Crystal, Space group, System, Method, Remark, Average volume per atom [Å³/atom], experimental value
NaTaS₃, Amm2, -, PET-OMat-S (machine-learned potential), -, 23.6, -
InGa₂AlP₄, Cm, biaxially strained by +2% in the (010) plane, PET-MAD-S 1.6 (machine-learned potential), -, 22.2, -
ZnAl₂CGe, P3m1, -, PET-OMAD-S (machine-learned potential), doubtful: it relaxed to a cell whose proportions differ from the given one's by over 8%, 16.0, -
YLuRu₆C₄, P6/mmm, biaxially strained by +1.5% in the (0001) plane, SevenNet-l3i5 (machine-learned potential), -, 12.8, -
ScAlO₃, I4/mcm, external pressure of 8 GPa, PBEsol, -, 9.0, ScAlO3 (Pnma) at ambient pressure: volume = 9.30 Å³/atom (diffraction)
ScTaGe₄, F222, +0.8% uniaxial deformation along [100], PBE, -, 17.3, -
KLuS₂, R3̄m, -, rSCAN, -, 24.6, "volume = 24.61 Å³/atom (301 K, diffraction)"
Li2Hg2Sn2Sb3As, Fmm2, -, PBE, -, 29.4, -
cubic perovskite BiAlO₃, Pm3̄m, -, MACE-MPA-0 (machine-learned potential), -, 11.0, -
Ru₄HfNbSi₄, P4/mmm, -, PBEsol, -, 14.9, -
wurtzite AlSb, -, -, PET-MAD-S 1.6 (machine-learned potential), -, 29.5, AlSb (F-43m): volume = 28.86 Å³/atom (diffraction)
calcite-type GaBO₃, -, -, PBEsol, -, 8.6, "volume = 8.53 Å³/atom (100 K, diffraction)"
Li₆BiAs, P4/mmm, -, r²SCAN, -, 16.6, -
SnSi3Ge4, P3m1, -, PBE, -, 23.7, -
SiS2-type BeBr₂, -, +3% uniaxial deformation along [001], PBE+D3(BJ), -, 26.8, unstrained BeBr2 (Ibam): volume = 26.77 Å³/atom (diffraction)
NaCl, P63/mmc, -, PBE, -, 23.5, "NaCl (Fm-3m): volume = 21.99 Å³/atom (293 K, diffraction)"